First-principles data

Q: What does r²SCANh give for RbKS5 (Cm) (on the lattice of RbKSe5)?
A: The computed lowest direct band-gap energy E_dir is 2.101 eV.

Q: What does r²SCAN+D3(BJ)-ATM give for orthorhombic Zr₃AlN (Cmcm) (biaxial ε∥ = +1.6%, (010) plane)?
A: The average DOS within approximately ±0.2 eV of the Fermi level is 0.514 states/eV per atom.

Q: What does HSE06 give for monoclinic Si₅H₁₀N₂Te₂ (C2/c) (P = 6 GPa)?
A: The computed energy band gap is 2.77 eV.

As measured, SO2 (Aea2) at ambient pressure has a volume of 18.45 Å³/atom (143 K, diffraction).
Q: What does rev-vdW-DF2 give for orthorhombic SO₂ (Aea2) (P = 1.5 GPa)?
A: The atomic volume is 15.6 Å3/atom.

Task: estimate the DD-PBE0 result for triclinic ScAu₃O₆ (P-1).
Answer: computed lowest direct band-gap energy E_dir 2.233 eV

Task: estimate the LDA+U result for rhombohedral V₃PO₇ (R3m) (parallel spins).
Answer: net magnetization 0.55 μB/atom

Q: What does r2SCAN give for cubic CrS₂ (Fd-3m)?
A: The net magnetization is 0.71 μB/atom.

Q: What does PBEsol give for hexagonal MgPbSSe (P-6m2)?
A: The lattice parameter along the a axis is 3.919 Å, the cell parameter along the c axis is 13.83 Å, the ρ is 6.185 g/cm³, the nearest-neighbor distance averaged over all atoms is 2.798 Å, the smallest first-neighbour distance of selenium is 2.722 Å and the maximum distance from Se to its first-shell neighbors is 3.043 Å.

Experimentally, unstrained InGaZnO4 (R-3m) has a band gap of 3.5 eV (single crystal).
Task: estimate the HSE06 result for rhombohedral InGaZnO₄ (R3m) (+1.5% biaxial strain in (10-10), no Poisson relaxation).
Answer: computed lowest direct band-gap energy E_dir 2.826 eV, strain energy 6.133 meV per atom and avg. in-plane stress (+ = tension) 5.619 GPa

Task: estimate the PBEsol result for monoclinic Ta₂V₄FeIr (Pm) (+1% [010] uniaxial strain).
Answer: average DOS within approximately ±0.2 eV of the Fermi level 0.707 states/eV per atom, strain energy 1.771 meV per atom and uniaxial stress (tension positive) 3.918 GPa

Q: What does SevenNet-0 (machine-learned potential) give for LiNbIrAl (P4/nmm)?
A: The energy relative to the ordered F-43m structure is 193.5 meV per atom.

Task: estimate the PBEsol+DMFT result for MnCo2Pd8 (C2/m).
Answer: largest paramagnetic-state d-shell local moment at long times 4.092 μB and maximum instantaneous local moment of a d shell 4.171 μB

Q: What does SevenNet-l3i5 (machine-learned potential) give for tetragonal V₃NbCo₂ (P4/mmm)?
A: The atomic volume is 13.1 Å3/atom.

Task: estimate the r2SCAN result for trigonal Ag₇Si₂ (P-3m1).
Answer: atomic volume 17.0 Å3/atom

Task: estimate the PBEsol+DMFT result for cubic Rb₂LiRhF₆ (Fm-3m).
Answer: largest paramagnetic-state d-shell local moment at long times 0.015 μB and maximum instantaneous local moment of a d shell 0.790 μB

Task: estimate the PBEsol result for tetragonal RuCu₃Al (I4mm) (at the lattice parameters of CoCu₃Al).
Answer: average DOS within approximately ±0.2 eV of the Fermi level 0.687 states/eV per atom

When Ni (Fm-3m) is measured, the ordered moment is 0.62 μB (for Ni, neutron scattering).
Q: What does rMS-RPBEl give for hcp Ni?
A: The average DOS within approximately ±0.2 eV of the Fermi level is 1.199 states/eV per atom, the average Fermi velocity is 3.337 10⁵ m/s, the spin polarization near the Fermi level is -73.18 % and the largest on-site spin moment is 0.714 μB.

Task: estimate the r²SCANh result for CsSe3 (P-1).
Answer: computed lowest direct band-gap energy E_dir 1.579 eV

Task: estimate the r2SCAN result for trigonal Fe₂Al₃ (P-3m1) (remark: not the ground state; doubtful; without LO-TO splitting).
Answer: highest phonon wavenumber at q = 0 (without LO–TO splitting) 398 cm^-1

Q: What does rev-vdW-DF2 give for trigonal HfSnPtS₆ (P3m1)?
A: The atomic volume is 21.2 Å3/atom.

Q: What does PET-OMAD-S (machine-learned potential) give for tetragonal Cu₃VO₄ (I-42m)?
A: The atomic volume is 11.3 Å3/atom.

Task: estimate the r2SCAN result for tetragonal KMg₄As₃ (P4/mmm).
Answer: formation energy from the elements -0.80 eV atom⁻¹

Task: estimate the r2SCAN result for monoclinic Sr₂Ni₆Sn (C2/m) (-1% [100] uniaxial strain).
Answer: maximum distance from Ni to its first-shell neighbors 2.972 Å and average lateral strain 0.307 %

As measured, unstrained ZnS (6H, P63mc) has a band gap of 3.84 eV.
Q: What does HSE06 give for 6H-ZnS (P6₃mc) (biaxial ε∥ = -2%, (10-10) plane)?
A: The computed lowest direct band-gap energy E_dir is 3.382 eV, the strain energy is 7.509 meV per atom and the avg. in-plane stress (+ = tension) is -2.640 GPa.

Task: estimate the LDA result for orthorhombic CrMoAs₂ (Pmc2₁) (P = 12 GPa).
Answer: average DOS within approximately ±0.2 eV of the Fermi level 0.793 states/eV per atom

Task: estimate the HSE06 result for orthorhombic Tl₂PdF₃Br (Amm2) (+6.75% shear, axes [001] and [100]).
Answer: computed energy band gap 2.91 eV

Q: What does PBE+U give for rhombohedral Cs₂Fe₃SnF₁₂ (R-3m)?
A: The lattice parameter along the a axis is 7.563 Å and the cell parameter along the c axis is 19.72 Å.

Q: What does HSE06 give for monoclinic Ca₃MgZn₂N₂P₂ (Pm)?
A: The computed energy band gap is 1.58 eV.

In experiments on Al2O3 (R-3c), the volume is 8.47 Å³/atom (diffraction).
Q: What does LDA give for orthorhombic Al₂O₃ (Pbcn)?
A: The atomic volume is 8.1 Å3/atom.

Task: estimate the MACE-MPA-0 (machine-learned potential) result for trigonal PdCo₇Ge₄ (P-3m1).
Answer: lowest optical phonon frequency at Γ (imaginary shown as negative) 67.52 cm^-1

Q: What does PET-OMat-S (machine-learned potential) give for WCo2Zn (P4/mmm)?
A: The bulk modulus B is 202 GPa.

Task: estimate the r2SCAN result for trigonal Sn₄CGe₃ (P3m1).
Answer: formation energy from the elements 0.44 eV atom⁻¹